First-principles data

| Crystal | Space group | System | lab value | Theory | Remark | Result |
|---|---|---|---|---|---|---|
| Co2Si2Ge | P-3m1 | on the lattice of Co2Ga2Ge | - | SCAN | - | DOS near EF (about ±0.2 eV) 0.357 states/eV per atom |
| Ir3PtCu4 | P4/mmm | - | - | rVV10 | doubtful: it includes the strain energy of another functional's geometry | formation energy from the elements 0.20 eV per atom |
| CaSnF6 | Fm-3m | at 4 GPa | - | SG4 | - | static dielectric constant κ 4.9 |
| La2TiTe | R-3m | on the lattice of La2IrTe | - | r²SCAN | - | magnetic moment per atom 0.55 μB per atom |
| In3GaSe4I4 | P1 | - | - | r2SCAN+D3(BJ) | - | average distance d_avg from In to the 4 nearest atoms 2.661 Å |
| Fe3Si | I4/mmm | - | Fe3Si (D0_3 (AlFe3 type), Fm-3m): ordered moment 2.2 μB (for Fe, 0 K, C site) | r²SCAN | - | DOS near EF (about ±0.4 eV) 0.744 states/eV per atom; spin polarization near the Fermi level -42.76 %; largest local magnetic moment (spin contribution) 2.656 Bohr magnetons |
| CdGeIn4O8 | R3m | - | - | PBEsol | doubtful | direction-averaged optical dielectric constant 7.066; isotropically averaged refractive index n(λ → ∞) 2.658 |
| Si4CGe3 | P-4m2 | - | - | PBEsol | - | DOS near EF (about ±0.2 eV) 0.086 states/eV per atom |
| AgC2N3 | Pnma | -1% uniaxial strain along [001] | - | B1WC | - | calculated energy gap 4.87 eV |
| AlRu2B2 | P4/mbm | - | - | r²SCAN | - | density 8.148 g cm⁻³; mean NN distance 2.187 Å; unit cell dimension a 6.033 Å; length of lattice vector c 2.808 Å; average of the 14 shortest interatomic distances from the Al site 2.604 Å |
| Ba4GeAs | P4/mmm | - | - | HSE06 | - | DOS near EF (about ±0.4 eV) 0.464 states/eV per atom; maximum zone-centre phonon frequency ω_max of the modelled cell 129.0 cm-1 |
| ScGa3Al2 | P-3m1 | - | - | WC | - | mean atomic volume 17.2 Å³/atom |
| LaCuSi | P-6m2 | - | - | r2SCAN-L | - | calculated energy gap 0.00 eV |
| MgRhNi2C | P4/mmm | - | - | AM05 | - | DOS near EF (about ±0.2 eV) 0.651 states/eV per atom |
| MgTi2Rh3 | P4/mmm | - | - | r²SCAN | - | ρλ along the c-axis 45.45 10⁻¹⁶ Ω m² |
| Li5PSe | P4/mmm | - | - | PBEsol+D3(BJ) | doubtful | reciprocal of the direction-averaged inverse hole effective mass 0.454 m_0 |
| ScZr3C | Pm-3m | - | - | SOGGA11 | - | lowest optical-branch frequency at the BZ center (negative for an imaginary mode) 127.6 cm-1 |
| NaGaAs | C2/m | -3% biaxial strain in the (001) plane | - | LDA | - | mean atomic volume 21.6 Å³/atom |
| SrTiSi2O7 | Cmcm | +1.5% uniaxial strain along [001], other dimensions held | - | PBEsol | without LO-TO splitting | maximum zone-center phonon frequency (no LO-TO splitting) 1218 cm-1 |
| Sb2SnSe5 | P1 | -1.6% biaxial strain in the (001) plane | - | rVV10 | without LO-TO splitting | maximum zone-center phonon frequency (no LO-TO splitting) 226 cm-1 |
| β-Ga2O3 | C2/m | +3% biaxial strain in the (010) plane | unstrained Ga2O3 (β, C2/m): smallest direct gap 4.9 eV (ARPES) | CAM-B3LYP | - | calculated smallest direct gap 6.944 eV |
| ordered Ge0.6Si0.4 | R-3m | - | - | r²SCAN | - | formation energy from the elements 0.01 eV per atom |
| InAl2GaBAs5 | Cm | +2% biaxial strain in the (001) plane | - | HSE06 | - | longest Al bond length in the first coordination shell 2.515 Å; out-of-plane strain ε⊥ for the (001) orientation -1.579 % |
| V2Pt2S6TeSe | Cm | - | - | rVV10 | - | lowest optical-branch frequency at the BZ center (negative for an imaginary mode) 83.07 cm-1 |
| ordered BaS0.25Se0.75 | Cmmm | +2.4% biaxial strain in the (100) plane, other dimensions held | - | r2SCAN+SOC | - | ΔE vs. the undeformed cell 11.47 meV per atom; average in-plane stress (σxx + σyy)/2 (tensile > 0) 2.027 GPa |
| C54 TiGe2 | - | -2% biaxial strain in the (100) plane | TiGe2 (Fddd): a = 8.618, b = 5.037, c = 8.796 Å (powder XRD, on the paper's own axes); unstrained TiGe2 (TiSi2 type, Fddd): density 6.69 g/cm³ (X-ray) | r²SCAN | - | unit cell dimension a 5.090 Å; unit-cell edge length b 8.453 Å; length of lattice vector c 8.557 Å; density 6.969 g cm⁻³; mean NN distance 2.580 Å; shortest bond length from Ti to its first coordination sphere 2.580 Å |
| L10 VPt | - | +4.5% biaxial strain in the (100) plane | - | vdW-DF2 | - | DOS near EF (about ±0.2 eV) 1.082 states/eV per atom; mean carrier speed at the Fermi energy 3.409 10⁵ m/s; ΔE vs. the undeformed cell 74.95 meV per atom; average in-plane stress (σxx + σyy)/2 (tensile > 0) 15.86 GPa |
| L1₁-ordered PtCu | - | +1.5% biaxial strain in the (11-20) plane | - | MEAM (force field) | - | lowest optical-branch frequency at the BZ center (negative for an imaginary mode) 90.04 cm-1 |
| Mo2SSe2Te | P3m1 | on the lattice of Sn2SSe2Te | - | rVV10 | without LO-TO splitting | maximum zone-center phonon frequency (no LO-TO splitting) 209 cm-1 |
| BaLiCuSi | R3m | on the lattice of BaPdCuSi | - | MS-B86bl | - | DOS near EF (about ±0.2 eV) 0.396 states/eV per atom; mean carrier speed at the Fermi energy 4.726 10⁵ m/s |
| HfSeTe | P3m1 | +1% biaxial strain in the (0001) plane | - | r2SCAN+D3(BJ) | - | unit cell dimension a 3.901 Å; length of lattice vector c 6.480 Å; density 7.487 g cm⁻³; mean NN distance 2.747 Å; shortest bond length from Hf to its first coordination sphere 2.676 Å; longest Hf bond length in the first coordination shell 2.890 Å |
| SrPbBr2Cl2 | P-4m2 | - | - | MS1 | - | formation energy from the elements -1.75 eV per atom |